[HSEsol] orthorhombic Zr2VB4 in Immm: calculated band gap = 0.00 eV
[HSE06 hybrid DFT] CuNbO3 in C2/m, +2.4% biaxial strain in the (001) plane, other dimensions held: calculated band gap = 2.09 eV; vs experiment: unstrained CuNbO3 (monoclinic, C2/m): band gap = 2.0 eV
[N12] VRuCoSi3 in R3m, -2% biaxial strain in the (0001) plane: calculated band gap = 0.00 eV
[HSE06 hybrid DFT] tetragonal YCo2Ge2 in I4/mmm, ε_biax = +3% in the (001) plane, all other strains zero: calculated band gap = 0.00 eV
[DFT-LDA] tetragonal SnCd3Te4 in I-42m: calculated band gap = 0.53 eV
[DFT (PBEsol)] Pb2ScNbO6 in P4/mmm: calculated band gap = 1.39 eV; vs experiment: Pb2ScNbO6 (alloy, Pm-3m): band gap = 3.2 eV (optical absorption edge)
[DD-RSH-CAM] Cs2NaRhCl6 in P-3m1: calculated band gap = 6.27 eV
[DD-RSH-CAM] orthorhombic silver aluminum disulfide in Pna21: calculated band gap = 4.04 eV; vs experiment: AgAlS2 (I-42d): band gap = 3.13 eV (single crystal, room-temperature gap)
[BEEF-vdW] monoclinic Ag2CuSn in P2/m, at the lattice parameters of Ag2CuAl: calculated band gap = 0.00 eV
[evGW0@r2SCAN] monoclinic Sr2Ca4Te3Se3 in C2/m: calculated band gap = 3.35 eV
[r2SCAN+rVV10] cubic Sr4Zr3PbO12 in Im-3m, at the lattice parameters of Ba4Zr3PbO12: calculated band gap = 2.86 eV
[HSE06 hybrid DFT] rhombohedral In2Al2P3As in R3m, -1.5% (0001) biaxial strain: calculated band gap = 1.32 eV
[DD-r2SCANH] tetragonal ordered Sn0.75Ge0.25O2 in P-4m2, at 10 gigapascals: calculated band gap = 4.69 eV
[DD-r2SCANH] monoclinic CsRb2Ir3Te6 in Cm: calculated band gap = 1.53 eV
[r2SCAN+rVV10] monoclinic Mg6Hf2ZrIn3 in C2/m, at 6 gigapascals: calculated band gap = 0.00 eV
[r2SCAN meta-GGA] L11 PtCu in R-3m, at 6 GPa: calculated band gap = 0.00 eV
[PBEsol+SOC] MoCuAl2 in P4/mmm: calculated band gap = 0.00 eV
[TM] tetragonal Sr3PbSe4 in P4/mmm: calculated band gap = 1.39 eV
[DD-RSH-CAM] Ba4SiGeS4Se4 in Pm, +1.5% uniaxial strain along [010], other dimensions held: calculated band gap = 3.91 eV
[DSH] rhombohedral magnesium telluride in R-3m, [11-20] axis strained uniaxially by -1%: calculated band gap = 3.40 eV; vs experiment: unstrained MgTe (zincblende, F-43m): band gap = 3.4 eV (direct, low temperature)
[HSE06 hybrid DFT] tetragonal LaMnSi3 in I4mm: calculated band gap = 0.00 eV
[evGW@r2SCAN] monoclinic scandium(III) oxide: calculated band gap = 6.36 eV; vs experiment: Sc2O3 (cubic, Ia-3): band gap = 6.0 eV
[SCAN+rVV10] tetragonal BeAg2SiSe4 in I-4: calculated band gap = 1.81 eV
[r2SCAN meta-GGA] tetragonal barium titanium oxide in P4mm, -1.6% (110) biaxial strain: calculated band gap = 2.24 eV; vs experiment: unstrained BaTiO3 (P4mm): band gap = 3.2 eV